crystal; space group; functional; result; measured
GdK₃F₆; P2₁/c, #14; vdW-DF3-opt2; spin magnetic moment of Gd 6.78 Bohr magnetons; -
EuPO4; P21/c; r2SCAN0; volume 11.7 A^3/atom; volume 11.57 Å³/atom (diffraction)
marcasite-type RuSb₂; -; DFT-r2SCAN; formation energy from the elements -0.28 eV/atom; formation enthalpy -50.39 kJ/mol, or -0.1741 eV/atom (powder, high-temperature direct synthesis calorimetry)
C; Fd-3m; vdW-DF-cx; "Γ-point TO mode frequency 1299 1/cm; zone-centre longitudinal optic mode frequency 1299 1/cm"; zone-centre TO phonon 1332 cm⁻¹ (diamond, first-order Raman shift), zone-centre LO phonon 1332 cm⁻¹ (diamond)